According to LDA, the TiTaGe2Si2 (110) surface (F222) (4.2 Å thick film) has a density of states N(E) averaged over approximately EF ± 0.2 eV of 0.402 states/eV per atom.
At the PBE level, the TaMn (100) surface (Cmmm) (6.4 Å thick film) shows a density of states N(E) averaged over approximately EF ± 0.2 eV of 0.922 states/eV per atom, a spin polarisation near the Fermi level of -7.99 % and a maximum atom-resolved spin moment of 3.583 μ_B.
At the PBEsol level, the HfZrCN (11-20) surface (R3m) (9.7 Å thick film) shows a density of states N(E) averaged over approximately EF ± 0.2 eV of 0.378 states/eV per atom.
At the PW91 level, the fcc cobalt (111) surface (10.2 Å thick film) shows a density of states N(E) averaged over approximately EF ± 0.2 eV of 1.185 states/eV per atom, a spin polarisation near the Fermi level of -74.77 % and a maximum atom-resolved spin moment of 1.701 μ_B.
According to PBEsol, CoAuSi2 (Pmn21) has a density of states N(E) averaged over approximately EF ± 0.2 eV of 0.350 states/eV per atom.
At the PBEsol level, Si2GeSn (R3m) (remark: doubtful) shows a density of states N(E) averaged over approximately EF ± 0.2 eV of 0.067 states/eV per atom.
At the PBEsol level, the MnFeNi (11-20) surface (P3m1) (3.6 Å thick film) (remark: doubtful) shows a density of states N(E) averaged over approximately EF ± 0.2 eV of 1.812 states/eV per atom.
According to PBE, the (100) surface of CoAl6 (C2/m) (12.9 Å film) has a density of states N(E) averaged over approximately EF ± 0.2 eV of 0.389 states/eV per atom.
According to PBE, the (11-20) surface of L11 PtPd (R-3m) (9.6 Å film) has a density of states N(E) averaged over approximately EF ± 0.2 eV of 1.859 states/eV per atom.
At the LDA level, the (0001) surface of Nb2Mn (P-3m1) (5.7 Å film) (remark: doubtful) shows a density of states N(E) averaged over approximately EF ± 0.2 eV of 1.126 states/eV per atom.
At the PBE level, a (100) slab of indium antimonide (t ≈ 8 Å, outermost Sb atoms replaced with P) shows a density of states N(E) averaged over approximately EF ± 0.2 eV of 0.639 states/eV per atom.
According to PBE, the (100) surface of TaZrN (P4/nmm) (6.2 Å film) has a density of states N(E) averaged over approximately EF ± 0.2 eV of 1.018 states/eV per atom.
According to r2SCAN, a (100) slab of ZrTiSi2 (~7 Å thick, indexed on the ordered crystal's axes) has a density of states N(E) averaged over approximately EF ± 0.2 eV of 0.534 states/eV per atom.
According to r2SCAN, the AgNiCuAl (110) surface (P4mm) (4.1 Å thick film) (remark: doubtful) has a density of states N(E) averaged over approximately EF ± 0.2 eV of 0.447 states/eV per atom.
According to PBEsol, fcc nickel has a density of states N(E) averaged over approximately EF ± 0.2 eV of 1.629 states/eV per atom, a mean carrier speed at the Fermi energy of 2.920 10⁵ m/s, a spin polarisation near the Fermi level of -79.16 % and a maximum atom-resolved spin moment of 0.675 μ_B. In the lab, it shows an ordered moment of 0.6 μB (for Ni, reduced to saturation at 0 K).
According to vdW-DF-cx, the Ti2GaAl (110) surface (Pmmm) (6.9 Å thick film) has a density of states N(E) averaged over approximately EF ± 0.2 eV of 1.146 states/eV per atom.